First-principles data

When tetragonal Ru4CoPtAl6 (space group P4/mmm) (+1% (001) biaxial strain, out-of-plane dimension fixed) is calculated with AM05, the calculated band-gap energy is 0.00 eV.

Experimentally, BaSi2 (Pnma) has a band gap of 1.3 eV (orthorhombic, BaSi2 type, 300 K, indirect; one of two listed values). We ran B1WC on orthorhombic BaSi2 (space group Pnma) and found that its calculated band-gap energy is 1.54 eV.

We ran r2SCAN+D3(BJ) on hexagonal TiMoS4 (space group P-6m2) (ε_biax = -1% in the (0001) plane) and found that its calculated band-gap energy is 0.00 eV.

When cubic BiTe (space group F-43m) is calculated with DFT-r2SCAN, the calculated band-gap energy is 0.00 eV.

When monoclinic ordered In0.4Ga0.6P0.8Sb0.2 (space group Cm) is calculated with DFT-r2SCAN, the calculated band-gap energy is 1.03 eV.

We ran HISS on tetragonal SrPd2Sn2 (space group P4/nmm) and found that its calculated band-gap energy is 0.00 eV.

Measurements on unstrained Cs2PtCl6 (Fm-3m) find an optical gap of 2.16 eV (powder). When vacancy-ordered double perovskite Cs2PtCl6 (under uniaxial strain of +1.6% in the [110] direction, other dimensions fixed) is calculated with DFT-HSE06, the calculated band-gap energy is 3.47 eV.

We ran HSE03 on orthorhombic PtAgCu2 (space group Pmm2) and found that its calculated band-gap energy is 0.00 eV.

As measured, TiS2 (CdI2 type, P-3m1) has a band gap of 0.3 eV (single crystal). We ran v2-sregTM on hexagonal TiS2 (space group P63/mmc) and found that its calculated band-gap energy is 0.00 eV.

We ran TM on monoclinic Au2InBi2 (space group P21/m) (ε_biax = +1.6% in the (100) plane) and found that its calculated band-gap energy is 0.00 eV.

Experiment gives unstrained WO3 (P21/c) a band gap of 2.7 eV. We ran evGW@r2SCAN on monoclinic WO3 (space group P21/c) (+3% shear strain between [010] and [001]) and found that its calculated band-gap energy is 3.00 eV.

We ran HSE06+D3(BJ) on WMoAs2Br2 (space group P3m1) (-2% biaxial strain in the (0001) plane) and found that its calculated band-gap energy is 1.08 eV.

When hexagonal ZrO (space group P-62m) (+0.5% biaxial strain in the (0001) plane) is calculated with DFT-HSE06, the calculated band-gap energy is 0.00 eV.

We ran optB88-vdW on orthorhombic HfZr2CoNi2Al3 (space group Amm2) (ε_biax = -1% in the (001) plane) and found that its calculated band-gap energy is 0.00 eV.

We ran DFT (LDA) on rhombohedral Al7Sb5As2 (space group R3m) and found that its calculated band-gap energy is 0.47 eV.

When 1T-VTe2 (ferromagnetic configuration) is calculated with HSE06+D3(BJ), the calculated band-gap energy is 0.00 eV.

We ran r2SCAN-L on tetragonal TaMnPd6 (space group P4/mmm) (pressurized to 10 GPa) and found that its calculated band-gap energy is 0.00 eV.

We ran DFT-r2SCAN on tetragonal ordered Sn0.5Ge0.5S0.25Se0.75 (space group I4/mmm) (pressurized to 3 GPa) and found that its calculated band-gap energy is 0.00 eV.

When 2H-BaNiO3 (+2% (0001) biaxial strain, out-of-plane dimension fixed) is calculated with DFT-HSE06, the calculated band-gap energy is 3.21 eV.

When Ti2ZrRuN4 (space group P-6m2) (at 6 GPa) is calculated with DFT-HSE06, the calculated band-gap energy is 0.00 eV.

When hexagonal YNiPb (space group P63/mmc) is calculated with DFT-PBEsol, the calculated band-gap energy is 0.00 eV.

When monoclinic Hf4CN3 (space group C2/c) (applied [010]–[100] shear of +1.5%) is calculated with LAK, the calculated band-gap energy is 0.00 eV.

When Pt2Mo-type VNi2 (applied [010]–[100] shear of +4.5%) is calculated with DFT-PBEsol, the calculated band-gap energy is 0.00 eV.

Experimentally, unstrained NbS2 (P63/mmc) has a band gap of 0 eV (a metal, no gap). When NbS2 (space group R-3m) (-1.2% biaxial strain in the (0001) plane) is calculated with HSE12s, the calculated band-gap energy is 0.00 eV.